DFT results

W3Mo5N8 in No. 8 (ε_biax = +3% in the (001) plane, all other strains zero) was studied in PBE, where its computed bandgap energy equals 0.00 eV.
Within SevenNet-0 (machine-learned potential), Na2AgCuO4 in No. 38 (biaxially strained by +0.5% in the (100) plane) is found to have a strain energy of 0.189 meV/atom and an average in-plane normal stress (+ tensile, − compressive) of 0.399 GPa.
In experiments on CuI (zinc blende (gamma), F-43m), the highest zone-centre phonon is 133.3 cm⁻¹ (single crystal, 10 K, first-order Raman scattering). wurtzite CuI in No. 186 was studied in GFN1-xTB (tight binding) (remark: without LO-TO splitting), where its highest-frequency Γ mode without LO–TO splitting equals 177 cm-1.
Within PBE, Hf2SeSF4 in No. 123 (shear strain of +3.6% between the [001] and [110] directions) is found to have a strain energy of 2.139 meV/atom and a shearing stress (τ) of 0.883 GPa.
Cd3SeTe2 in P3m1 (+2% uniaxial strain along [0001]) was studied in HSE06@PBE, where its computed bandgap energy equals 0.83 eV.
elpasolite K2NaAlF6 (biaxially strained by -1% in the (111) plane) was studied in PBE, where its computed bandgap energy equals 6.89 eV.
Within MACE-MPA-0 (machine-learned potential), TiOSe in No. 216 (constrained to the ZrOSe lattice) is found to have a wavenumber of the lowest-lying optical phonon at the Brillouin zone centre (negative if imaginary) of -130.9 cm-1.
AlGaPSb in No. 6 (constrained to the AlGaPAs lattice) was studied in r2SCAN, where its computed bandgap energy equals 0.39 eV.